Calculated properties

rev-vdW-DF2 gives a two-dimensional structure of monoclinic GeAs (N = 2 layers) a computed bandgap energy of 0.70 eV. Measurements on bulk GeAs (monoclinic layered, C2/m) find a band gap of 0.8 eV (single crystal, 77 K, scanning tunnelling spectroscopy).

GGA-PBE predicts that a two-dimensional structure of WMoO6 [Pmc21] (layer number N = 1) has a computed bandgap energy of 1.09 eV.

GGA-PBEsol predicts that GeSiO4 [P21/c] has a computed bandgap energy of 2.98 eV.

PBEsol+D3 gives a (11-20)-oriented InGaS3 surface [R3c] (9.5 Å thick) a computed bandgap energy of 1.03 eV. Experimentally, bulk InGaS3 (P61) has a band gap of 2.73 eV (imaging spectroscopic ellipsometry).

HSE06@PBE predicts that a (110)-oriented thortveitite-type In2Ge2O7 surface (5.2 Å thick) has a computed bandgap energy of 3.41 eV. In the lab, bulk In2Ge2O7 (C2/m) shows a band gap of 4.43 eV.

HSE06@PBE predicts that La3AgGeS7 [P63] has a computed bandgap energy of 3.09 eV. Experiment gives it a band gap of 2.5 eV (hexagonal).

PBE+D3(BJ) gives VSnS3Se [Cm] a computed bandgap energy of 0.00 eV.

HSE gives a sheet of Si4H a computed bandgap energy of 1.36 eV.

rVV10 predicts that a two-dimensional structure of SnGe3I8 [R-3m] (N = 3 layers) has a computed bandgap energy of 1.73 eV.

r2SCAN+D4 predicts that Si3C [P3m1] has a computed bandgap energy of 0.00 eV.

HSE06@PBE gives a (11-20)-oriented Mg2SSe surface [R3m] (14.2 Å thick) a computed bandgap energy of 3.92 eV.

HSE gives the (110) surface of Ba2PtH6 [Cmce] (10.9 Å film) a computed bandgap energy of 2.93 eV.

HSE06@PBE predicts that a (001)-oriented rock salt MgS surface (10.4 Å thick) has a computed bandgap energy of 3.96 eV.

GGA-PBEsol predicts that MnCoAlSi [F-43m] has a computed bandgap energy of 0.00 eV.

HSE06@PBE gives the (100) surface of ZrO2 [P42/nmc] (5.4 Å film) a computed bandgap energy of 4.41 eV. Experimentally, bulk ZrO2 (tetragonal, P42/nmc) has a band gap of 5.8 eV.

r²SCAN gives HfZrO4 [I41/a] a computed bandgap energy of 4.84 eV.

GGA-PBEsol predicts that Sc2AlN3 [P21/m] has a computed bandgap energy of 0.34 eV.

optB88-vdW gives a two-dimensional structure of BiSbTe3 [R-3m] (layer number N = 1) a computed bandgap energy of 0.87 eV.

DFT-LDA gives Cd2PbHg3S3Se3 [P31m] a computed bandgap energy of 0.32 eV.

PBEsol+D3 gives a (0001)-oriented Cu3Sn surface [P63/mmc] (8.6 Å thick) a computed bandgap energy of 0.00 eV. In the lab, bulk Cu3Sn (phase not stated) shows a band gap of 0 eV (a metal, no gap).

rev-vdW-DF2 predicts that a sheet of NbSnS2Se2 [Pm] (2 layers) has a computed bandgap energy of 0.00 eV.

GGA-PBE predicts that a (110)-oriented HfTiO4 surface [I41/amd] (9.6 Å thick) has a computed bandgap energy of 3.11 eV. Measurements on HfTiO4 (orthorhombic, Pbcn) find an optical gap of 3.42 eV (film, annealed, indirect allowed transition, XPS Hf:Ti 0.38:0.62, optical absorption).

HSE06@PBE gives a (110) film of BaCl2 (about 10 Å thick, with Ca for the outermost Ba) a computed bandgap energy of 5.65 eV.

r²SCAN gives a (110)-oriented PbSn4Se5 surface [I4/mmm] (12.0 Å thick) a computed bandgap energy of 0.82 eV.

r²SCAN predicts that a two-dimensional structure of MnS2 [P-1] (layer number N = 1) has a computed bandgap energy of 0.81 eV. As measured, bulk MnS2 (Pa-3) has a band gap of 2.0 eV (approximate value quoted from Zhou et al.).

r2SCAN+D3(BJ) gives Sb4Se3Te3 [Cm] a computed bandgap energy of 0.24 eV. When Sb2Se1.5Te1.5 (alloy) is measured, the optical gap is 0.09 eV (optical properties).

WC gives Bi2Se3 [Pnma] a computed bandgap energy of 0.86 eV. When Bi2Se3 (tetradymite type, R-3m) is measured, the band gap is 0.28 eV.

HSE06@PBE predicts that a two-dimensional structure of CdCl2 [R-3m] (N = 4 layers) has a computed bandgap energy of 4.89 eV. Experimentally, bulk CdCl2 (R-3m) has a band gap of 6.4 eV (single crystal, near-normal-incidence reflectance).

r²SCAN gives ScBi3O4Se2 [Amm2] a computed bandgap energy of 1.54 eV.

r²SCAN gives a (0001)-oriented MgGeO3 ilmenite surface (4.6 Å thick) a computed bandgap energy of 3.94 eV. In experiments on bulk MgGeO3 (Pbca), the optical gap is 5.68 eV (polycrystal, 295 K, diffuse reflectance).

HSE06@PBE gives a (001)-oriented K2NiF4-type Ba2PbO4 surface (20.1 Å thick) a computed bandgap energy of 2.10 eV. Experimentally, bulk Ba2PbO4 (I4/mmm) has a band gap of 1.45 eV (powder, diffuse reflectance).

GGA-PBE gives the (001) surface of rutile MgF2 [P42/mnm] (9.3 Å film) a computed bandgap energy of 6.04 eV. As measured, bulk MgF2 (P42/mnm) has an optical gap of 11.8 eV (single crystal, approximate one-photon absorption edge).